Calculated properties

SnCdGe2O4 [P4mm] by rev-vdW-DF2 → density 6.028 g/cm³, average nearest-neighbor distance 2.104 Å, a 3.260 Å, c-axis lattice parameter 11.41 Å, average distance from the Sn site to its 6 nearest neighbors 2.490 Å
SrTiO3 (STO) [Pm-3m], keeping the SrHfO3 lattice by DFT (PBE) → bulk modulus K 78 GPa [experimental value: unstrained SrTiO3 (tausonite, Pm-3m): bulk modulus 176 GPa (powder, isothermal, static compression)]
Ni2PdIrSi4 [Pm] by SevenNet-0 (machine-learned potential) (remark: doubtful: it relaxed to a cell whose proportions differ from the given one's by over 8%) → mean atomic volume 13.4 Å^3/atom
bct tin [I4/mmm] by SevenNet-0 (machine-learned potential) → mean atomic volume 27.9 Å^3/atom [experimental value: volume 29.51 Å³/atom (diffraction)]
Ga4TeSe2S [P3m1] by PBE+D3(BJ) → bulk modulus K 30 GPa
Nb2HfN3 [P-3m1] by MACE-MPA-0 (machine-learned potential) → enthalpy of formation -1.26 eV atom⁻¹
Ta [Im-3m] by CHGNet 0.3.0 (machine-learned potential) → shear modulus (VRH average) 26.90 GPa, Hill-averaged Young's modulus 77.16 GPa, C11 225.4 GPa, C12 179.6 GPa, C44 29.94 GPa, isotropic Poisson ratio (VRH) 0.434 [experimental value: shear modulus 69.2 GPa (bcc, polycrystal, 298 K), Young's modulus 190 GPa (wire, 0.08 mm diameter), C11 261 GPa (bcc, single crystal, 300 K, adiabatic), C12 158 GPa (bcc, single crystal), C44 82 GPa (bcc), Poisson's ratio 0.3386 (298 K, quasi-isotropic)]
HfGeSi2O8 [Cmm2] by DFT (PBE) → calculated smallest direct gap 2.735 eV